Computed values

hexagonal chromium disilicide
functional: DFT (r2SCAN)
remark: without LO-TO splitting
highest zone-center phonon: 492 cm-1
observed: highest zone-centre phonon = 456 cm⁻¹ (single crystal, 295 K, circularly polarised Raman)

MgS2 (Pa-3)
functional: DFT (r2SCAN)
remark: without LO-TO splitting
highest zone-center phonon: 501 cm-1

HfTi2S5Se (P3m1), same cell size and shape as HfZr2S5Se
functional: r2SCAN+D3(BJ)
remark: without LO-TO splitting
highest zone-center phonon: 324 cm-1

Mo3Sn (P4/mmm)
functional: AM05
remark: without LO-TO splitting
highest zone-center phonon: 257 cm-1

TiAl2 (P6/mmm)
functional: DFT (r2SCAN)
remark: without LO-TO splitting
highest zone-center phonon: 418 cm-1

Hf3TiC2Si2 (P3m1)
functional: DFT (PBEsol)
remark: without LO-TO splitting
highest zone-center phonon: 611 cm-1

SnSH2 (Cm)
functional: r2SCAN+rVV10
remark: doubtful: it relaxed to a cell whose proportions differ from the given one's by over 8%; without LO-TO splitting
highest zone-center phonon: 4370 cm-1

CaZnSn (C2/m)
functional: DFT (PBEsol)
remark: without LO-TO splitting
highest zone-center phonon: 196 cm-1

RbK4AuSb2 (R-3m)
functional: DFT (r2SCAN)
remark: without LO-TO splitting
highest zone-center phonon: 168 cm-1

ScBiS2 (C2/c)
functional: MACE-MPA-0 (machine-learned potential)
remark: without LO-TO splitting
highest zone-center phonon: 323 cm-1

pyrite-type titanium dioxide
functional: MACE-MPA-0 (machine-learned potential)
remark: without LO-TO splitting
highest zone-center phonon: 642 cm-1
observed: TiO2 (rutile, P42/mnm): highest zone-centre phonon = 826 cm⁻¹ (single crystal, B2g mode)

Y2ZnPt3 (R-3m)
functional: DFT (r2SCAN)
remark: without LO-TO splitting
highest zone-center phonon: 245 cm-1

Cu2CrS4 (I-42m)
functional: rVV10
remark: without LO-TO splitting
highest zone-center phonon: 450 cm-1

Mg2STe (P3m1)
functional: PET-OMat-S (machine-learned potential)
remark: without LO-TO splitting
highest zone-center phonon: 360 cm-1

AuO2F6 (P-1), P = 1 GPa
functional: rVV10
remark: without LO-TO splitting
highest zone-center phonon: 1656 cm-1

Y2CBr2 (R-3m)
functional: rVV10
remark: without LO-TO splitting
highest zone-center phonon: 488 cm-1